First-principles data

With MS-B86bl, we obtain for Ti3MoAl2 (P-3m1) (-1.5% uniaxial strain along [0001]) a V/N of 16 Å^3/atom.
Calculations on Ga2Al4P5As (P3m1) (-4.5% biaxial strain in the (0001) plane, other dimensions held) with DD-RSH-CAM yield a calculated band gap of 1.5 eV.
Calculations on TiRh2Al (P4/mmm) with PET-OMat-S (machine-learned potential) yield a formation energy of -0.9 eV atom⁻¹.
Measurements on unstrained Fe0.5Ni0.5 (alloy, Fm-3m) find an ordered moment of 2.6 μB (for Fe, neutron diffraction and magnetometry). With r2SCAN-L, we obtain for L10 FeNi (-2.4% uniaxial strain along [001]) an electronic DOS in a window of about ±0.2 eV centered on the Fermi energy of 0.613 states/eV per atom, an average Fermi velocity of 4.696 10⁵ m/s, a spin polarization around the Fermi energy of -51.63 %, a max. atomic spin moment m_s of 2.698 μ_B, an E_strain of 3.761 meV/atom and a σ_uniaxial (tensile > 0) of -4.752 GPa.
With LDA, we obtain for Pb4Se3Te (P4mm) (remark: doubtful: the gap is so narrow that the bands may be inverted) a directional harmonic mean hole mass ⟨1/m_h*⟩⁻¹ of 0.180 mₑ.
Calculations on Y3MnAl3SiGe (P-6) (no spin) with WC yield an electronic DOS in a window of about ±0.4 eV centered on the Fermi energy of 0.759 states/eV per atom.
With PBEsol, we obtain for Sb2O3 (P63mc) (at 4 GPa) an average electron effective mass of 0.36 mₑ.
Calculations on Sc3Co2Zn (P4/mmm) (spins alternating (110) planes) with HSE06 yield an electronic DOS in a window of about ±0.4 eV centered on the Fermi energy of 0.425 states/eV per atom and a max. atomic spin moment m_s of 1.797 μ_B.
With MACE-MPA-0 (machine-learned potential), we obtain for TiMoNbO6 (P-31c) (remark: not the ground state) an incompressibility of 172 GPa.
With PBEsol, we obtain for BaCaZrTiO6 (P4mm) a V/N of 13 Å^3/atom.
Experimentally, unstrained Sr3Cr2O8 (monoclinic, orbitally ordered, C2/c) has a saturation moment per atom of 0.1515 μB (single crystal, in a saturating field, 1.5 K, pulsed high-field magnetisation). With mBEEF, we obtain for Sr3Cr2O8 (R-3m) (+1.5% uniaxial strain along [0001]) a total magnetic moment per atom of 0.2 μ_B/atom.
With vdW-DF-C09, we obtain for Sc4In3N7 (I4mm) (remark: doubtful: the gap is so narrow that the bands may be inverted) a directional harmonic mean hole mass ⟨1/m_h*⟩⁻¹ of 0.722 mₑ.
Calculations on La5Ga4 (C2/m) with r2SCAN yield an electronic DOS in a window of about ±0.2 eV centered on the Fermi energy of 0.773 states/eV per atom.
With PBEsol, we obtain for TaMoFe4 (P-3m1) (-1.2% biaxial strain in the (0001) plane) (remark: doubtful) a total magnetic moment per atom of 0.3 μ_B/atom.
With PBEsol, we obtain for MoWO5 (Amm2) a V/N of 13 Å^3/atom.
Calculations on Ti3Co3Ge2Si (P-62m) with PBEsol yield a total magnetic moment per atom of 0.0 μ_B/atom.